Simulation summary

According to DFT-PBEsol, Co2Rh4Ni5 (space group P-1, no. 2) has a mean atomic volume of 12 Å^3/atom.
At the vdW-DF-C09 level, ordered Mg0.5Cd0.5Cl (space group C2/m, no. 12) shows a mean atomic volume of 23 Å^3/atom.
According to DFT-PBEsol, InSeO3F (space group P-1) (on the lattice of ScSeO3F) has a median optical transition energy of 8.317 eV.
According to DFT-r2SCAN, FeIr3 (space group Pm-3m, no. 221) has an average DOS within approximately ±0.4 eV of the Fermi level of 0.933 states/eV per atom and a largest on-site spin moment of 3.190 μB.
According to DFT-PBEsol, SnZnGe2O6 (space group R3, no. 146) (R3 ordered phase, 58% dissimilar pairs) has a calculated band-gap energy of 0.6 eV.
According to GLLB-SC, NiAs-type barium monoxide (space group P63/mmc, no. 194) (under 16 GPa) (remark: doubtful) has a hole eff. mass (directional harmonic avg.) of 0.899 m_e.
According to HISS, Hf2Nb3Te4 (space group Cm) has a calculated band-gap energy of 0.0 eV.
At the DFT (LDA) level, Ba2TlPCl2 (space group P-6m2, no. 187) (+4.5% (0001) biaxial strain, out-of-plane dimension fixed) (remark: doubtful) shows a hole eff. mass (directional harmonic avg.) of 0.942 m_e.
According to PET-OMat-S (machine-learned potential), potassium zirconium fluoride (space group P-62m, no. 189) (keeping the K2UF6 lattice) has a compression modulus of 28 GPa.
According to BEEF-vdW, NaRhS2 (space group R3m, no. 160) (remark: without LO-TO splitting) has a top zone-centre optical mode of 308 cm^-1.
At the PET-OMat-S (machine-learned potential) level, Al5N2P2As (space group I-4m2, no. 119) shows a softest optical mode frequency at q = 0 (negative if unstable) of 88.29 cm^-1.
At the DFT-PBEsol level, ScInGa2Se6 (space group Imm2, no. 44) shows a mean atomic volume of 25 Å^3/atom.
At the DFT-HSE06 level, ScO2 (space group I41/amd) shows a mean atomic volume of 14 Å^3/atom.
At the DFT-r2SCAN level, Sr2Pd3ZnGa4 (space group P-4m2) (on the lattice of Sr2Au3ZnGa4) shows an average DOS within approximately ±0.2 eV of the Fermi level of 0.518 states/eV per atom, a Voigt–Reuss–Hill shear modulus of 18.69 GPa, an E_Hill of 50.91 GPa, an elastic stiffness c11 of 98.18 GPa, an elastic stiffness c12 of 31.78 GPa and an elastic stiffness c13 of 53.27 GPa.
At the DFT-HSE06 level, LaW2SiGeC (space group P4mm) shows a calculated band-gap energy of 0.0 eV.
According to DFT (LDA), alpha-krypton difluoride (under 1 GPa) (remark: without LO-TO splitting) has a top zone-centre optical mode of 521 cm^-1.
According to DFT-HSE06, V (space group Im-3m) (-1% biaxial strain in the (111) plane) has a mean atomic volume of 13 Å^3/atom. As measured, unstrained V (Im-3m) has a volume of 13.78 Å³/atom (diffraction).
At the PET-OMat-S (machine-learned potential) level, SiN2 (space group Pa-3, no. 205) (uniaxially strained by +1.2% along [001]) shows a mean atomic volume of 8 Å^3/atom.
According to DFT-HSE06, Li3CrH6 (space group C2/m) has a calculated band-gap energy of 3.8 eV.
At the DD-PBE0 level, Hg2Zn5S7 (space group I-4m2, no. 119) ((001) in-plane biaxial strain of -1%) shows a calculated min. direct gap of 1.754 eV.
According to PET-OMat-S (machine-learned potential), SrCaMgSi7 (space group P-4m2) has a ΔHf of -0.1 eV per atom.
At the MS0 level, CrV2MoO6 (space group R3, no. 146) ((0001) in-plane biaxial strain of -1.6%) (remark: doubtful) shows a calculated band-gap energy of 0.0 eV.
At the DFT-r2SCAN level, PbCrF6 (space group I4/m) shows a magnetic moment per atom of 0.2 μB/atom.
According to DD-r2SCANH, C3H20Cl2N2O5Pt (space group P-1, no. 2) (under 0.5 GPa) has a calculated min. direct gap of 5.712 eV.
At the DFT-PBEsol level, Ta3W2Mo3 (space group Imm2, no. 44) shows an average DOS within approximately ±0.2 eV of the Fermi level of 0.514 states/eV per atom.
At the r2SCAN+rVV10 level, InSbS2 (space group R3m, no. 160) ((0001) in-plane biaxial strain of +0.75%) (remark: doubtful) shows an effective mass of electrons of 0.29 m_e.
At the r2SCAN+D3(BJ) level, C6H2Cl2O4 (space group P21/c, no. 14) (under 1.5 GPa) shows a calculated band-gap energy of 1.0 eV.
At the DFT-r2SCAN level, In4AsSb3 (space group Amm2) shows a density of 5.560 g/cm³ and a ⟨dNN⟩ of 2.749 Å.
According to DFT-PBEsol, V4ZrC4 (space group I4/m, no. 87) has a mean atomic volume of 10 Å^3/atom.
According to vdW-DF-cx, WTiS4 (space group Cm, no. 8) has an average DOS within approximately ±0.2 eV of the Fermi level of 0.572 states/eV per atom.
According to MACE-MPA-0 (machine-learned potential), Co4PtNi3 (space group C2/m, no. 12) has a softest optical mode frequency at q = 0 (negative if unstable) of 80.23 cm^-1.
According to DFT-PBEsol, ε-triiron nitride (90° magnetic spiral) has a largest on-site spin moment of 1.772 μB and a total energy with respect to the ferromagnetically initialised state of 77.85 meV per Fe atom. Experiment gives Fe3N (P6322) an ordered moment of 2.2 μB (powder, for Fe, 4.2 K, time-of-flight neutron diffraction).